3R-molybdenum diselenide | r2SCAN+rVV10 (remark: without LO-TO splitting) | ω_max(Γ): 352 cm^-1 [measured: MoSe2 (2H, P63/mmc): highest zone-centre phonon 353 cm⁻¹ (few layers, film, 2 layers, 300 K, confocal Raman)]